Calculated properties

ordered Mg0.5Zn0.5S0.75Te0.25 in R3m, #160; SevenNet-l3i5 (machine-learned potential); energy of formation -0.91 eV per atom
SiSeS in P4/mbm, #127; SevenNet-l3i5 (machine-learned potential) (remark: doubtful: it relaxed to a cell whose proportions differ from the given one's by over 8%); energy of formation 0.29 eV per atom
ordered Hg0.75Mg0.25Se0.5Te0.5 in R3m, #160; DFT-r2SCAN; energy of formation -0.47 eV per atom
Ti4Ru3Al in Pmmm; DFT-PBEsol; energy of formation -0.63 eV per atom
Hf2FeN in R-3m, #166; DFT-r2SCAN; energy of formation -0.90 eV per atom
CuAsS in Pbcn; TM (remark: doubtful: it includes the strain energy of another functional's geometry); energy of formation -0.11 eV per atom [experimental value: CuAsS (Pnma): formation enthalpy -64.3 kJ/mol, or -0.222 eV per atom (at 298 K, by electromotive force measurements)]
Ca2MgAu2 in Immm, #71; DFT-HSE06; energy of formation -0.65 eV per atom
Ni6Cu2Zn in Fmmm; r2SCAN+rVV10; energy of formation -0.02 eV per atom
TiRhAgSn in F-43m, #216; RPA@r2SCAN; energy of formation -0.38 eV per atom
LiInPb2O6 in P-31m, #162; LAK (remark: doubtful: it includes the strain energy of another functional's geometry); energy of formation -1.38 eV per atom
Pb3Zn4S5Se2 in R3m, #160; DFT-r2SCAN; energy of formation -0.68 eV per atom
ZrW2MoSi4 in C2/m, #12; DFT-PBEsol; energy of formation -0.10 eV per atom